First-principles data

Task: estimate the GGA-PBE result for a (110)-oriented tetragonal ordered Mg$_{0.5}$Cd$_{0.5}$Se surface in I$\bar{4}$2d, tetragonal (4.2 Å slab).
Answer: calculated minimum direct energy gap 2.651 eV

Q: What does r2SCAN+rVV10 give for monoclinic ordered HfSe$_{1.5}$S$_{0.5}$ in Cm, monoclinic?
A: The calculated minimum direct energy gap is 0.715 eV.
As measured, HfSe1.5S0.5 (alloy, P-3m1) has a band gap of 1.35 eV (300 K, optical absorption edge).

Task: estimate the GGA-PBEsol result for a (010)-oriented orthorhombic Ta$_{2}$O$_{5}$ surface in Pmmn, orthorhombic (19.5 Å slab).
Answer: calculated minimum direct energy gap 1.917 eV
When bulk Ta2O5 (Amm2) is measured, the band gap is 4.0 eV (powder, diffuse reflectance).

Task: estimate the DFT-LDA result for a (10$\bar{1}$0)-oriented wurtzite CdTe surface in P6$_{3}$mc, hexagonal (8.1 Å slab).
Answer: calculated minimum direct energy gap 1.229 eV
In experiments on CdTe (P63mc), the band gap is 1.47 eV (film, UV-Vis absorption).

Task: estimate the PBE0@PBE result for corundum-type In2O3 in R-3c.
Answer: calculated minimum direct energy gap 3.177 eV
In experiments on In2O3 (Ia-3), the band gap is 2.95 eV (ceramic, diffuse reflectance).

Q: What does DFT-LDA give for a (11$\bar{2}$0)-oriented trigonal PdTeSe surface in P3m1, trigonal (3.9 Å slab)?
A: The calculated minimum direct energy gap is 0.851 eV.

Task: estimate the LDA (VWN) result for an isolated sheet of hexagonal GaS (1-layer slab).
Answer: calculated minimum direct energy gap 2.491 eV
In experiments on bulk GaS (hexagonal, P63/mmc), the smallest direct gap is 3.05 eV.

Q: What does PBE+D3(BJ) give for SnGeSi in C2/m (remark: doubtful: the gap is so narrow that the bands may be crossed or inverted)?
A: The calculated minimum direct energy gap is 0.194 eV.

Q: What does LAK give for cubic Cu$_{4}$OS in P$\bar{4}$3m, cubic?
A: The calculated minimum direct energy gap is 1.581 eV.

Task: estimate the DFT-LDA result for 2H-AlP.
Answer: calculated minimum direct energy gap 2.339 eV
Experimentally, AlP (F-43m) has a smallest direct gap of 3.62 eV (experimental value from Madelung's handbook).

Task: estimate the r2SCAN meta-GGA result for a (001)-oriented surface of wulfenite (PbMoO$_{4}$) in I4$_{1}$/a, tetragonal (12.0 Å slab).
Answer: calculated minimum direct energy gap 3.034 eV

Task: estimate the GGA-PBEsol result for a (11$\bar{2}$0)-oriented hexagonal ZnTe surface in P6$_{3}$mc, hexagonal (6.4 Å slab).
Answer: calculated minimum direct energy gap 2.256 eV
When ZnTe (P63mc) is measured, the optical gap is 3.13 eV (nanostructure, 1.5 nm, (11-20) face, UV-Vis absorption).

Task: estimate the GGA-PBE result for the (010) surface of Ge2SiN4 in P21/m (4.6 Å film).
Answer: calculated minimum direct energy gap 0.538 eV

Task: estimate the r2SCAN+rVV10 result for an isolated sheet of ε-GaSe (N = 2 layers).
Answer: calculated minimum direct energy gap 1.953 eV
In the lab, bulk GaSe (ε, P-6m2) shows a smallest direct gap of 2.03 eV (single crystal, 300 K, from excitonic lineshape fit to absorption edge, E perpendicular to c, optical absorption).

Q: What does HSE06 hybrid DFT give for monoclinic ordered Sc$_{0.5}$In$_{0.5}$N in C2/m, monoclinic?
A: The calculated minimum direct energy gap is 2.612 eV.

Task: estimate the HSE06 hybrid DFT result for rhombohedral ordered Hg$_{0.5}$Zn$_{0.5}$S$_{0.5}$Se$_{0.5}$ in R3m, rhombohedral.
Answer: calculated minimum direct energy gap 1.254 eV